{"formula": "Ac2O3 (actinium(III) oxide)", "sg": "C2/m", "case": "temperature: 300", "xc": "DFT (r2SCAN)", "lattice thermal conductivity along c at 300 K by the Boltzmann equation in r2SCAN [W/(m K)]": 1.56}
{"formula": "ordered GaSb0.5P0.5", "sg": "I-42d", "case": "temperature: 300", "xc": "r2SCAN+rVV10", "lattice thermal conductivity along c at 300 K by the Boltzmann equation in r2SCAN [W/(m K)]": 25.35}
{"formula": "GaAlSi2As2", "sg": "P3m1", "case": "temperature: 300", "xc": "DFT (r2SCAN)", "lattice thermal conductivity along c at 300 K by the Boltzmann equation in r2SCAN [W/(m K)]": 34.19}
{"formula": "La1 O6 Sb1 Sn1", "sg": "P312", "case": "temperature: 300, grain: 20", "xc": "DFT (r2SCAN)", "lattice thermal conductivity along c at 300 K by the Boltzmann equation in r2SCAN [W/(m K)]": 6.58}
{"formula": "Cu2 S4 Sb1 Tl1", "sg": "P3_121", "case": "temperature: 300", "xc": "DFT (r2SCAN)", "lattice thermal conductivity along c at 300 K by the Boltzmann equation in r2SCAN [W/(m K)]": 0.72}
{"formula": "cubic double perovskite strontium aluminum tantalate", "case": "temperature: 300", "xc": "DFT (r2SCAN)", "lattice thermal conductivity along c at 300 K by the Boltzmann equation in r2SCAN [W/(m K)]": 9.07}
{"formula": "Cu1 Hf2 Ir1 Sn2", "sg": "I-42d", "case": "temperature: 300", "xc": "DFT (r2SCAN)", "lattice thermal conductivity along c at 300 K by the Boltzmann equation in r2SCAN [W/(m K)]": 8.76}
{"formula": "As1 K1 Li2", "sg": "Pmmn", "case": "temperature: 300", "xc": "DFT (r2SCAN)", "lattice thermal conductivity along c at 300 K by the Boltzmann equation in r2SCAN [W/(m K)]": 1.44}
{"formula": "Cs3 Mo2 N5", "sg": "R-3c", "case": "temperature: 300", "xc": "DFT (r2SCAN)", "lattice thermal conductivity along c at 300 K by the Boltzmann equation in r2SCAN [W/(m K)]": 1.23}
{"formula": "Ga1 In1 Te4 Tl2", "sg": "I-42m", "case": "temperature: 300", "xc": "r2SCAN+rVV10", "lattice thermal conductivity along c at 300 K by the Boltzmann equation in r2SCAN [W/(m K)]": 0.80}
{"formula": "Hf1 O13 Pb4 Sn2 Te1", "sg": "P2_1", "case": "temperature: 300", "xc": "DFT (r2SCAN)", "lattice thermal conductivity along c at 300 K by the Boltzmann equation in r2SCAN [W/(m K)]": 0.91}
{"formula": "CdSb-type zinc monoarsenide", "case": "temperature: 300", "xc": "DFT (r2SCAN)", "lattice thermal conductivity along c at 300 K by the Boltzmann equation in r2SCAN [W/(m K)]": 3.58, "measured": "thermal conductivity 2 W/(m K) (295 K, total conductivity measured at 2-400 K)"}